First-principles data

PdBaI<sub>4</sub>O<sub>12</sub> (space group P1) / DFT-HSE06 / calculated largest spacing between adjacent energy levels near the Fermi level 3.939 eV / calculated energy of the lowest unoccupied state relative to the highest occupied state 3.939 eV; vs experimental value: band gap 1.97 eV (UV-vis diffuse reflectance)
CdBaP<sub>2</sub>O<sub>7</sub> (space group P-1), F substituting for O (site 2 of 7), 1 in every 28 substituted / DFT-HSE06 / calculated largest spacing between adjacent energy levels near the Fermi level 3.347 eV / calculated energy of the lowest unoccupied state relative to the highest occupied state 1.169 eV / M<sub>tot</sub> per cell 1 μB / maximum site-projected spin moment 0.129 μB
Pb8SSe3Te4 (space group R-3m) / DFT (LDA) / calculated largest spacing between adjacent energy levels near the Fermi level 0.419 eV / calculated energy of the lowest unoccupied state relative to the highest occupied state 0.419 eV
Sr<sub>2</sub>Ca<sub>2</sub>SbBiO (space group I4mm), P substituting for Bi, 1 in every 5 substituted / DFT (LDA) / calculated largest spacing between adjacent energy levels near the Fermi level 0.729 eV / calculated energy of the lowest unoccupied state relative to the highest occupied state 0.729 eV
InScN<sub>2</sub> (space group C2/c) / DD-r²SCANH / calculated largest spacing between adjacent energy levels near the Fermi level 2.971 eV / calculated energy of the lowest unoccupied state relative to the highest occupied state 2.971 eV
Al<sub>3</sub>In<sub>2</sub>PAs<sub>4</sub> (space group I-4m2), Ge substituting for As (site 1 of 2), 1 in every 12 substituted / DFT-HSE06 / calculated largest spacing between adjacent energy levels near the Fermi level 1.339 eV / calculated energy of the lowest unoccupied state relative to the highest occupied state 0.000 eV
CrW<sub>2</sub>TeO<sub>12</sub> (space group P1), neutral O vacancy (site 10 of 12), calculated in a cell of 32 atoms / r²SCAN+rVV10 / calculated largest spacing between adjacent energy levels near the Fermi level 1.555 eV / calculated energy of the lowest unoccupied state relative to the highest occupied state 1.555 eV
InPt<sub>2</sub>Hf<sub>2</sub>Sb (space group Fdd2), neutral In vacancy, calculated in a cell of 24 atoms / DFT-HSE06 / calculated largest spacing between adjacent energy levels near the Fermi level 0.585 eV / calculated energy of the lowest unoccupied state relative to the highest occupied state 0.000 eV
GeSi<sub>11</sub> (space group C222), C substituting for Ge, 1 in every 4 substituted / DFT-HSE06 / calculated largest spacing between adjacent energy levels near the Fermi level 1.106 eV / calculated energy of the lowest unoccupied state relative to the highest occupied state 1.106 eV
InNa<sub>3</sub>Sb<sub>2</sub> (space group P2<sub>1</sub>/c) / r²SCANh / calculated largest spacing between adjacent energy levels near the Fermi level 1.109 eV / calculated energy of the lowest unoccupied state relative to the highest occupied state 1.109 eV
Hf<sub>5</sub>S<sub>8</sub>Se<sub>2</sub>, neutral Se antisite on the S site (site 2 of 4) in a sheet, calculated in a cell of 30 atoms / DFT-HSE06 / calculated largest spacing between adjacent energy levels near the Fermi level 1.799 eV / calculated energy of the lowest unoccupied state relative to the highest occupied state 1.799 eV
Ta<sub>3</sub>TiO<sub>6</sub> (space group R-3), neutral H interstitial, calculated in a cell of 40 atoms / DFT-PBEsol / calculated largest spacing between adjacent energy levels near the Fermi level 0.595 eV / calculated energy of the lowest unoccupied state relative to the highest occupied state 0.000 eV
Cd<sub>4</sub>SSe<sub>3</sub> (space group Pmm2), neutral F interstitial, calculated in a cell of 32 atoms / DFT-HSE06 / calculated largest spacing between adjacent energy levels near the Fermi level 1.662 eV / calculated energy of the lowest unoccupied state relative to the highest occupied state 0.000 eV
VCsCl<sub>6</sub> (space group F-43m), Se substituting for Cl, 1 in every 24 substituted / DFT-HSE06 (remark: doubtful) / calculated largest spacing between adjacent energy levels near the Fermi level 1.001 eV
CoCuBaF<sub>6</sub> (space group C2), neutral Cu self-interstitial, calculated in a cell of 27 atoms / DFT-HSE06 / calculated largest spacing between adjacent energy levels near the Fermi level 1.619 eV / calculated energy of the lowest unoccupied state relative to the highest occupied state 0.544 eV / M<sub>tot</sub> per cell 11 μB / maximum site-projected spin moment 2.715 μB
Zn<sub>5</sub>HgS<sub>4</sub>Se<sub>2</sub> (space group P1) / DFT-HSE06 / calculated largest spacing between adjacent energy levels near the Fermi level 1.941 eV / calculated energy of the lowest unoccupied state relative to the highest occupied state 1.941 eV
PbCdSTe (space group Pmm2), neutral Cd vacancy, 32-atom cell / DFT-HSE06 (remark: doubtful: a reported test of magnetic order or of stability may not show what is said of it) / calculated largest spacing between adjacent energy levels near the Fermi level 0.894 eV / calculated energy of the lowest unoccupied state relative to the highest occupied state 0.894 eV
UCu2P2O10 (space group C2/m), N replacing O (site 4 of 4), 1 in 20 / vdW-DF2 / calculated largest spacing between adjacent energy levels near the Fermi level 0.631 eV / calculated energy of the lowest unoccupied state relative to the highest occupied state 0.560 eV
BGO (Bi<sub>4</sub>Ge<sub>3</sub>O<sub>12</sub>), Ru substituting for Bi, 1 in every 8 substituted / DFT-HSE06 / calculated largest spacing between adjacent energy levels near the Fermi level 2.561 eV / calculated energy of the lowest unoccupied state relative to the highest occupied state 2.561 eV / M<sub>tot</sub> per cell 1 μB / maximum site-projected spin moment 0.867 μB; vs experimental value: undoped Bi4Ge3O12 (eulytite, I-43d): band gap 4.1 eV (298 K, approximate)
Mg2InSbN4 (space group Pmn21), Au substituting for Mg, 1 in 8 / DFT-PBEsol / calculated largest spacing between adjacent energy levels near the Fermi level 0.254 eV / calculated energy of the lowest unoccupied state relative to the highest occupied state 0.000 eV
BaH2Sn2O4 (space group P21/m), Cs substituting for Ba, 1 in 4 / DFT-HSE06 / calculated largest spacing between adjacent energy levels near the Fermi level 2.502 eV / calculated energy of the lowest unoccupied state relative to the highest occupied state 0.000 eV
BaSb (space group P-62m) / r²SCAN+D3(BJ)-ATM / calculated largest spacing between adjacent energy levels near the Fermi level 0.442 eV / calculated energy of the lowest unoccupied state relative to the highest occupied state 0.442 eV
RbSO2H (space group C2/m), N replacing O (site 2 of 3), 1 in 16 / DFT-HSE06 (remark: doubtful) / calculated largest spacing between adjacent energy levels near the Fermi level 2.181 eV
AlK<sub>2</sub>H<sub>5</sub> (space group P4/mmm), Pb substituting for Al, 1 in every 4 substituted / DD-PBE0 (remark: doubtful) / calculated largest spacing between adjacent energy levels near the Fermi level 1.501 eV